{"compound": "Mn4Ir4P", "space_group": "No. 129", "method": "r2SCAN meta-GGA", "computed bandgap energy [eV]": 0.00}
{"compound": "HgIBr", "space_group": "No. 19", "measured": "HgIBr (alloy, Cmc21): band gap 2.7 eV (approximate absorption edge from UV-vis diffuse reflectance)", "method": "HSE06 hybrid DFT", "computed bandgap energy [eV]": 2.90}
{"compound": "TiTa2N2", "space_group": "No. 166", "method": "r2SCAN meta-GGA", "computed bandgap energy [eV]": 0.00}
{"compound": "K3AsO3S", "space_group": "No. 161", "method": "r2SCAN meta-GGA", "computed bandgap energy [eV]": 3.94}
{"compound": "Na2PdBr6", "space_group": "No. 12", "method": "r2SCAN+rVV10", "computed bandgap energy [eV]": 0.74}
{"compound": "Ga(OH)F2", "space_group": "No. 46", "method": "r2SCAN+rVV10", "computed bandgap energy [eV]": 5.01}
{"compound": "PdCl2", "space_group": "No. 12", "method": "HSE06 hybrid DFT", "computed bandgap energy [eV]": 2.22}
{"compound": "Pb3(CO3)2F2", "space_group": "C2/m", "method": "HSE06 hybrid DFT", "computed bandgap energy [eV]": 4.79}
{"compound": "PF3", "space_group": "No. 62", "method": "HSE06 hybrid DFT", "computed bandgap energy [eV]": 7.28}
{"compound": "ScCuSi", "space_group": "No. 194", "method": "r2SCAN meta-GGA", "computed bandgap energy [eV]": 0.00}
{"compound": "LuCu5S4", "space_group": "No. 10", "method": "HSE06 hybrid DFT", "computed bandgap energy [eV]": 2.19}
{"compound": "hexagonal Pr2O3", "measured": "band gap 3.9 eV (single crystal, optical absorption edge)", "method": "r2SCAN meta-GGA", "remark": "4f levels left out", "computed bandgap energy [eV]": 4.19}